PBE run on CuPt-ordered InGaAs2 in R3m, +2.4% biaxial strain in the (0001) plane, other dimensions held finished: lowest zone-center optical phonon frequency (negative if imaginary) = 50.84 cm⁻¹
r²SCAN run on hexagonal HgSn3 in P6_3/mmc, No. 194 finished: calculated band gap = 0.0 eV
HSEsol run on HfSe2, sheet finished: calculated min. direct gap = 2.227 eV
PBE run on tetragonal ordered SrZr0.5Ti0.5O3 in I4/m, No. 87 finished: unit-cell edge length a = 5.688 Å, lattice parameter c = 8.162 Å, mass per unit volume = 5.161 g/cm^3, average distance from each atom to its closest neighbor = 2.125 Å, distance from zirconium to the closest atom in its first coordination shell = 2.096 Å, maximum distance from Zr to its first-shell neighbors = 2.099 Å
LDA run on monoclinic ordered Ge1.5Si1.5N4 in C2, No. 5 finished: calculated min. direct gap = 3.285 eV
r²SCAN run on orthorhombic Ta2W3 in Fmmm, No. 69 finished: mass per unit volume = 18.28 g/cm^3, average distance from each atom to its closest neighbor = 2.751 Å, unit-cell edge length a = 3.205 Å, lattice constant b = 4.579 Å, lattice parameter c = 22.61 Å, Ta-site bond length averaged over the 8 nearest neighbours = 2.792 Å
PBE run on orthorhombic HfPtS2Se2 in Imm2, No. 44 finished: conduction-band effective mass = 0.40 m_0
HSE06@PBE run on orthorhombic ordered Mg0.25Cd0.25Zn0.5S in Amm2, No. 38, biaxial ε∥ = +1.2%, (010) plane finished: calculated min. direct gap = 2.890 eV
HSEsol run on antifluorite Mg2Si finished: calculated min. direct gap = 2.548 eV [observed: smallest direct gap 2.27 eV (antifluorite, E0 transition at k = 0, tentative assignment, electroreflectance)]
rSCAN run on cubic PbInO3 in Pm-3m, No. 221 (remark: doubtful: it includes the strain energy of another functional's geometry) finished: E_f = -1.1 eV/atom
GFN1-xTB (tight binding) run on monoclinic SnSi5Ge6 in C2, No. 5, biaxial ε∥ = +2%, (010) plane finished: strain energy per atom = 6.123 meV atom⁻¹, direction-averaged in-plane stress σip (positive for tension) = 2.022 GPa
LDA run on Ta2NbSbO10 in Pmm2 finished: calculated band gap = 0.8 eV
optB88-vdW run on monoclinic ordered CdS0.25Se0.25Te0.5 in Pm, No. 6, biaxial ε∥ = -2.4%, (001) plane finished: volume = 32 Å^3/atom
PBE run on cubic PbScO3 in Pm-3m, No. 221 (remark: doubtful) finished: density of states within about 0.4 eV of the Fermi energy = 0.802 states/eV per atom
LDA run on GeSi2N4 in P21/m finished: volume = 11 Å^3/atom
EAM (force field) run on rhombohedral Co2NiCu2 in R3m, No. 160 (remark: without LO-TO splitting) finished: highest phonon wavenumber at q = 0 (without LO–TO splitting) = 298 cm⁻¹
GFN1-xTB (tight binding) run on cubic ordered InP0.25As0.75 in P-43m, No. 215, uniaxial strain ∥ [111]: +1.6%, transverse dimensions constant finished: lowest zone-center optical phonon frequency (negative if imaginary) = 26.55 cm⁻¹
PET-MAD-S 1.6 (machine-learned potential) run on tetragonal K2CuBiF6 in P4/mmm, No. 123 finished: volume = 18 Å^3/atom
PBE run on cubic ordered SrHf0.5Ti0.5O3 in Fm-3m, No. 225, uniaxial strain ε = -1.2% along [001] finished: mass per unit volume = 6.274 g/cm^3, average distance from each atom to its closest neighbor = 2.149 Å, distance from titanium to the closest atom in its first coordination shell = 1.942 Å, maximum distance from Ti to its first-shell neighbors = 1.979 Å, mean lateral strain ε_lat = 0.264 %
HSE06@PBE run on orthorhombic ZnGeN2 in Pna2_1, No. 33 finished: calculated band gap = 3.3 eV [observed: band gap 3.2 eV (powder, diffuse reflectance at room temperature)]
PBEsol run on Nb2MoVO8 in Pm finished: density of states within about 0.4 eV of the Fermi energy = 0.519 states/eV per atom, spin polarisation in the vicinity of the Fermi level = 17.94 %
PBEsol run on orthorhombic ordered GaP0.125As0.75Sb0.125 in Pmm2, No. 25, biaxial ε∥ = -2%, (001) plane finished: orientationally averaged effective hole mass (harmonic average) = 0.072 m_0, strain energy per atom = 7.011 meV atom⁻¹, direction-averaged in-plane stress σip (positive for tension) = -2.406 GPa
LDA run on tetragonal ordered SnZr0.5Ti0.5O3 in P4/mmm, No. 123 finished: calculated min. direct gap = 1.130 eV
PBE run on orthorhombic Ti2CuAl in Pmmm, No. 47 finished: volume = 15 Å^3/atom
PBE run on trigonal In5AlN6 in P31m, No. 157 finished: calculated band gap = 0.3 eV
SevenNet-0 (machine-learned potential) run on HfZr4C2O3 in R-3m finished: volume = 13 Å^3/atom
PBE run on cubic BaTiO3 in Pm-3m, -4.5% biaxial strain in the (001) plane finished: conduction-band effective mass = 0.57 m_0 [observed: BaTiO3 (P4mm): electron mass 6.5 m_e (n-type)]
HSE06@PBE run on cubic Hf5SiN8 in F-43m, No. 216 finished: calculated min. direct gap = 2.292 eV
SevenNet-0 (machine-learned potential) run on Mo3S4Se2, nanosheet, biaxially strained in plane by +1% finished: strain energy per atom = 2.788 meV atom⁻¹, average in-plane stress (tensile positive) = 1.446 N/m
SevenNet-l3i5 (machine-learned potential) run on AlB2-type NbB2 in P6/mmm, -2% uniaxial strain along [0001] finished: volume = 9 Å^3/atom
PBE run on hexagonal HCdOCl in P6_3mc, No. 186, uniaxial strain ε = +1.2% along [11-20] finished: volume = 16 Å^3/atom [observed: unstrained HCdOCl (P63mc): volume 14.87 Å³/atom (diffraction)]
PBE run on rhombohedral ScInGa2O6 in R3, No. 146, biaxially strained by +3% in the (0001) plane, cell otherwise fixed finished: orientationally averaged effective hole mass (harmonic average) = 2.477 m_0, direction-averaged in-plane stress σip (positive for tension) = 11.45 GPa